Computed values

Q: What does MACE-MPA-0 (machine-learned potential) give for PbTiO2S (Pmm2) (at 9 GPa)?
A: The volume is 15 Å³ per atom.

Q: What does PBEsol give for AlGaAs2 (P4/mmm)?
A: The bulk modulus is 87 GPa.

Task: estimate the r2SCAN result for wurtzite cadmium selenide (P63mc) (+1.6% biaxial strain in the (11-20) plane).
Answer: volume 29 Å³ per atom
In experiments on unstrained CdSe (P63mc), the volume is 28.05 Å³/atom (diffraction).

Task: estimate the PET-OMat-S (machine-learned potential) result for ordered PbTe0.5S0.5 (R-3m).
Answer: elastic constant C44 34.70 GPa, Poisson's ratio (Hill average) 0.280, longitudinal speed of sound in a polycrystal 2.978 km/s, transverse speed of sound in a polycrystal 1.647 km/s and elastic Debye temperature 173.9 K